{"formula": "HfSe6VZr", "sg": "P3m1, No. 156", "case": "two-dimensional crystal, 2 layers", "xc": "PBE+D3(BJ)", "mean distance to the closest neighbouring atom [Å]": 2.681, "z_max − z_min of the atomic positions [Å]": 24.02, "mean interlayer distance [Å]": 13.27}
{"formula": "(11-20) AlBN2 surface", "sg": "R3m, No. 160", "case": "4.3 Å film", "xc": "DFT (PBEsol)", "ionization potential [eV]": 4.82}
{"formula": "monoclinic GaAlO3", "sg": "C2/m", "case": "(001) surface, 22.2 Å film", "xc": "SevenNet-l3i5 (machine-learned potential)", "specific surface energy [J/m2]": 1.13}
{"formula": "PdSn", "sg": "Pnma", "experiment": "volume 18.74 Å³/atom (diffraction)", "xc": "PET-OMat-S (machine-learned potential)", "atomic volume [Å^3/atom]": 19.9}
{"formula": "In3AlO6", "sg": "R3", "xc": "SevenNet-l3i5 (machine-learned potential)", "K_0 [GPa]": 164}
{"formula": "Ti3Nb2N5", "sg": "I4/mmm", "case": "(110) surface, 8.6 Å film", "xc": "DFT (PBEsol)", "electronic DOS in a window of about ±0.2 eV centered on the Fermi energy [states/eV per atom]": 0.416}
{"formula": "(001) Cu2MnSn surface", "sg": "Cmcm, No. 63", "case": "6.5 Å film", "xc": "WC", "magnetization M [μB per atom]": 0.97}
{"formula": "CaMgGe2Si2", "sg": "R3m", "case": "(11-20) surface, 7.7 Å film", "xc": "DFT (PBE)", "remark": "doubtful: the gap is so narrow that the bands may be crossed or inverted", "theoretical minimum vertical band gap [eV]": 0.045}
{"formula": "Cr2MoWN4", "sg": "Fmm2", "xc": "DFT (PBE)", "remark": "doubtful", "electronic DOS in a window of about ±0.4 eV centered on the Fermi energy [states/eV per atom]": 0.668, "ΔH_mix relative to CrWN2 (Pmm2) and CrMoN2 (Pmm2) [meV per atom]": -3.207}
{"formula": "(11-20) AuGaTe2 surface", "sg": "R3m, No. 160", "case": "4.4 Å film", "xc": "DFT (PBEsol)", "ionization potential [eV]": 5.39}
{"formula": "(110) CsKS surface", "sg": "F-43m, No. 216", "case": "13.7 Å film", "xc": "RPBE", "electron affinity [eV]": 0.70}
{"formula": "Al2InO6Sc", "sg": "P-3m1, No. 164", "xc": "DFT (PBEsol)", "unit-cell parameter a [Å]": 3.240, "lattice constant c [Å]": 11.70, "crystal density [g/cc]": 4.836, "mean distance to the closest neighbouring atom [Å]": 1.925, "minimum nearest-neighbour distance [Å]": 1.860}
{"formula": "PdPt3Ge4", "sg": "Pm", "xc": "DFT (PBE)", "ΔE_f [eV per atom]": -0.48}
{"formula": "Co2PdPt", "sg": "Cmmm, No. 65", "case": "neutral palladium antisite on the platinum site, 32-atom cell", "xc": "revTPSS", "electronic DOS in a window of about ±0.4 eV centered on the Fermi energy [states/eV per atom]": 1.081, "spin polarization around the Fermi energy [%]": -67.03, "total spin magnetic moment of the cell [μB]": 37.37, "maximum site-projected spin moment [μB]": 1.985}
{"formula": "(111) antifluorite GeMg2 surface", "case": "7.4 Å film", "xc": "PBEsol+D3(BJ)", "specific surface energy [J/m2]": 1.00}
{"formula": "Ba2O9SrTi3", "sg": "Amm2, No. 38", "case": "neutral titanium vacancy (site 1 of 3), 30-atom cell, from the pure elements", "xc": "SevenNet-0 (machine-learned potential)", "formation energy [eV]": 13.63}
{"formula": "(11-20) C2SiTa surface", "sg": "P63mc, No. 186", "case": "6.4 Å film", "xc": "DFT (PBEsol)", "work function Φ [eV]": 4.03}
{"formula": "zinc-blende TiC", "sg": "F-43m", "case": "(110) surface, 6.7 Å film", "xc": "DFT-LDA", "ionization potential [eV]": 4.04}
{"formula": "MoSeTe", "sg": "P-3m1, No. 164", "case": "two-dimensional crystal, 2 layers", "xc": "DFT-LDA", "electron affinity [eV]": 4.56}
{"formula": "ordered In0.25Ga0.25Al0.5P0.75As0.25", "sg": "Pm, No. 6", "xc": "PET-OMat-S+D3(BJ) (machine-learned potential)", "ΔE_f [eV per atom]": -0.39}
{"formula": "HfS4Sn", "sg": "Imma, No. 74", "case": "neutral sulfur vacancy (next to 1 Hf and 2 Sn), 24-atom cell, from the pure elements", "xc": "r2SCAN meta-GGA", "formation energy [eV]": 1.56}
{"formula": "HfSn2", "case": "film, in (0001) orientation,, about 13 Å thick, with In for the outermost Sn", "xc": "DFT (PBEsol)", "electronic DOS in a window of about ±0.2 eV centered on the Fermi energy [states/eV per atom]": 0.622}
{"formula": "Al2O3", "sg": "Pbcn", "case": "(100) surface, 7.1 Å film", "experiment": "Al2O3 (phase not stated): electron affinity 1.92 eV", "xc": "HSE06 hybrid DFT", "electron affinity [eV]": 1.62}
{"formula": "GePdPtSi", "sg": "P21/m, No. 11", "xc": "DFT (PBEsol)", "electronic DOS in a window of about ±0.2 eV centered on the Fermi energy [states/eV per atom]": 0.279}